Simulation summary

- NbSe$_2$SnTe$_2$, two-dimensional crystal: r²SCAN density of electronic states g(E) within roughly 0.2 eV on either side of the Fermi level 0.413 states/eV per atom
- Sc2AlN3 (Immm), +2.25% shear strain between [001] and [100]: PET-OMAD-S (machine-learned potential) (remark: without LO-TO splitting) top zone-centre optical mode 639 cm⁻¹
- WMoS2Se2 (P3m1): PBE+D3(BJ) enthalpy of formation -0.80 eV/atom
- ordered Mg$_{0.75}$Cd$_{0.25}$ (Pm$\bar{3}$m, no. 221): CHGNet 0.3.0 (machine-learned potential) wavenumber of the lowest-lying optical phonon at the Brillouin zone centre (negative if imaginary) 49.71 cm⁻¹
- bulk Janus 3R-MoSSe: GFN1-xTB (tight binding) (remark: doubtful: it relaxed to a cell whose proportions differ from the given one's by over 8%) theoretical bandgap 1.04 eV; vs measured: MoSSe (P3m1): optical gap = 1.68 eV (film, 1 layer, photoluminescence)
- ZrSnS4, sheet: HSE EA 5.99 eV
- MgCu6Zn (P4/mmm), +0.8% biaxial strain in the (110) plane: PBEsol+D3(BJ) density of electronic states g(E) within roughly 0.2 eV on either side of the Fermi level 0.293 states/eV per atom
- AsLi$_2$O$_6$Ta (R3, no. 146), +1.2% biaxial strain in the (0001) plane: PET-OMat-S (machine-learned potential) E$_{strain}$ 2.163 meV atom⁻¹, average of the two in-plane principal stresses (tension taken as positive) 2.957 GPa
- epsilon-FeSi-type NiSi: r²SCAN bulk modulus 202 GPa; vs measured: bulk modulus = 161 GPa (powder, diamond anvil cell XRD at room temperature)
- B2 CuPd (Pm-3m), -2% biaxial strain in the (001) plane: GGA-PBEsol (remark: doubtful) density of electronic states g(E) within roughly 0.2 eV on either side of the Fermi level 0.721 states/eV per atom
- NiFe (P-6m2), -2.4% uniaxial strain along [1-100], other dimensions held: EAM (force field) E$_{strain}$ 5.657 meV atom⁻¹, uniaxial stress (tension positive) -7.464 GPa
- Al$_3$As$_5$In$_3$P (P3m1, no. 156), +3% biaxial strain in the (0001) plane: HSE06@PBE theoretical bandgap 1.21 eV
- half-Heusler ScNiBi (F-43m), -1.6% biaxial strain in the (001) plane: GGA-PBE wavenumber of the lowest-lying optical phonon at the Brillouin zone centre (negative if imaginary) 172.1 cm⁻¹
- Ge$_8$Si$_3$Sn$_3$ (Cm, no. 8): GGA-PBE shortest Sn nearest-neighbour distance 2.589 Å, maximum first-shell bond length around tin 2.800 Å
- Al2PAs (P3m1), -2% uniaxial strain along [0001]: GW (G0W0 from PBE) theoretical bandgap 2.36 eV
- GeSi$_4$Sn (P3m1, no. 156), +1.5% uniaxial strain along [1-100]: GGA-PBE mean transverse strain ε$_{trans}$ -0.288 %
- ordered Ge$_{0.25}$Si$_{0.75}$O$_2$ (Pmmm, no. 47): PBEsol+D3(BJ) theoretical bandgap 3.94 eV
- Al$_{10}$CuMo (R$\bar{3}$, no. 148): EAM (force field) cell volume per atom 16.5 A^3/atom
- HfN$_8$Si$_5$ (I$\bar{4}$, no. 82): LAK (remark: doubtful) m$_h$* (harmonic average over directions) 1.997 m_0
- GaAlIn2Lu2N6 (Pm): GGA-PBE crystallographic density D$_x$ 8.853 g/cm³, mean nearest-neighbour (NN) spacing 2.216 Å, a 5.649 Å, b lattice parameter 3.248 Å, c lattice constant 7.771 Å, conventional-cell β 90.25 deg
- NbO$_4$Ti (I$\bar{4}$m2, no. 119), +2.4% biaxial strain in the (001) plane: MACE-MPA-0 (machine-learned potential) cell volume per atom 12.8 A^3/atom
- BN (F-43m): GGA-PBEsol (remark: doubtful: it includes the strain energy of another functional's geometry) relative total energy (P63/mmc phase taken as zero) -35.33 meV atom⁻¹
- Cs$_2$Mn$_2$O$_7$Pb$_2$ (P$\bar{3}$m1, no. 164): r²SCAN magnetic moment per atom 0.46 μB per atom
- O$_2$Si (Ima2, no. 46), +0.75% biaxial strain in the (100) plane: HSE06@PBE theoretical bandgap 7.44 eV; vs measured: O2Si (P3221): optical gap = 8.5 eV (the onset of absorption, not the exciton's peak, at 80 K, by optical absorption, on a single crystal)